Computed values

At the HISS level, AlCsAsH in P3m1 shows a V/N of 24.5 Å³/atom.

According to DFT-PBEsol, AgCuTh2AsPO2 in Pmm2 (periodic 1/1 multilayer) has a V/N of 16.5 Å³/atom.

At the PET-MAD-S 1.6 (machine-learned potential) level, Ru3WTi2Ta2 in P4/mmm (periodic 4/4 multilayer) shows a V/N of 15.6 Å³/atom.

At the DFT-PBEsol level, NiCo3 in C2/m shows a V/N of 10.4 Å³/atom.

According to DFT-HSE06, Zn2Mg2SSe3 in Fmm2 (periodic 1/1 multilayer) has a V/N of 23.8 Å³/atom.

At the DFT-HSE06 level, Ni2Pt4Zr3Hf3 in Pm (periodic 1/1 multilayer) shows a V/N of 18.0 Å³/atom.

At the SevenNet-0 (machine-learned potential) level, NdHg in Pm-3m shows a V/N of 28.4 Å³/atom. Experiment gives it a volume of 26.98 Å³/atom (diffraction).

At the DFT-PBEsol level, wurtzite-derived Zn2SbN3 in Cmc21 shows a V/N of 12.9 Å³/atom.